First-principles data

crystal & space group & case & functional & remark & work function [eV] & lab value \\
\hline
fcc Cu & - & (3 1 1)-oriented surface, film thickness 9.7 Å & PW91 & - & 4.29 & work function = 4.42 eV ((311) face) \\
scandium niobium vanadium boride (ScNb$_2$VB$_4$) & Amm2 & (0 1 0)-oriented surface, film thickness 8.3 Å & PBE & - & 3.78 & - \\
AlCu intermetallic & P$\bar{6}$m2 & (11$\bar{2}$0)-oriented surface, film thickness 7.0 Å & LDA & - & 4.17 & - \\
α-Ti & - & (0001)-oriented surface, film thickness 6.9 Å & r²SCAN & - & 4.51 & work function = 4.45 eV ((0001) face) \\
V$_2$PAsS$_6$ & Cm & two-dimensional crystal, 1-layer & LDA & doubtful & 5.05 & - \\
RuNi intermetallic & P4/mmm & (1 0 1)-oriented surface, film thickness 6.4 Å & BLYP & - & 4.44 & - \\
marcasite FeTe$_2$ & - & (0 1 0)-oriented surface, film thickness 15.2 Å & LDA & doubtful & 4.97 & - \\
TiCu intermetallic & P$\bar{6}$m2 & (11$\bar{2}$0)-oriented surface, film thickness 7.9 Å & LDA & - & 3.04 & - \\